First-principles data

According to PBE+D3(BJ), HAsSe3 [No. 148] has a volume of 18 Å³/atom.

At the LDA level, MoSiC2 [P63mc] shows a density of 5.451 g/cm³, a mean distance to the nearest neighbour of 1.912 Å, a lattice constant a of 3.070 Å, a lattice constant c of 11.05 Å and a mean distance from the Mo site to its 4 nearest neighbours of 2.027 Å.

At the PBEsol level, HfSn3O8 [No. 115] shows a density of 8.100 g/cm³, a mean distance to the nearest neighbour of 2.037 Å, a lattice constant a of 3.562 Å, a lattice constant c of 10.71 Å and a mean distance from the Sn site to its 4 nearest neighbours of 2.041 Å.

According to PBEsol, B3AlP4 [No. 115] has a bulk modulus of 140 GPa.

According to r²SCAN, YScP2 [No. 123] has a calculated band gap of 0.0 eV.

According to PBE, Pb2ZnS3 [No. 164] has a lattice constant a of 4.006 Å, a lattice constant c of 20.05 Å, a density of 6.864 g/cm³ and a mean distance to the nearest neighbour of 2.828 Å.

At the MACE-MPA-0 (machine-learned potential) level, BaTaO3 [No. 221] shows a bulk modulus of 162 GPa.

According to PBEsol, MgCdZn4O6 [Cm] (+3.6% shear strain between [001] and [010]) has an energy relative to the unstrained cell of 1.696 meV/atom and a shear stress of 1.213 GPa.

At the CHGNet 0.3.0 (machine-learned potential) level, LaNd3Zr4O14 [R-3m] (-1.5% biaxial strain in the (11-20) plane) shows an energy relative to the unstrained cell of 5.509 meV/atom and a mean in-plane stress, positive in tension of -4.113 GPa.

At the PET-OMAD-S (machine-learned potential) level, Mg14SiBi [No. 38] (+1.5% biaxial strain in the (001) plane, other dimensions held) shows an energy relative to the unstrained cell of 2.714 meV/atom and a mean in-plane stress, positive in tension of 1.262 GPa.

According to PBE, Ba2AlTaO6 [No. 123] has a volume of 13 Å³/atom.

At the PBE level, Ru3Fe2Ge2Si [No. 55] shows a lattice constant a of 5.349 Å, a lattice constant b of 9.944 Å and a lattice constant c of 3.969 Å.

According to PBEsol, Fe2CoNi [No. 123] (+1.5% shear strain between [001] and [100]) has a mean distance to the nearest neighbour of 2.414 Å, a shortest distance from Ni to its first shell of neighbours of 2.401 Å and a longest distance from Ni to its first shell of neighbours of 2.885 Å.

At the AM05+U level, FeVO4 [No. 63] (remark: not the ground state) shows a largest spin moment on one atom of 4.273 μB. Measurements on FeVO4 (P-1) find an ordered moment of 4.51 μB (for Fe, the largest of three sites, along the ellipse's major axis, at 2 K, by neutron diffraction).

According to optB88-vdW, CdSn3O4 [No. 99] has a formation energy of -1.3 eV/atom.

According to r²SCAN, CuPtNiAl3 [Amm2] has a volume of 13 Å³/atom.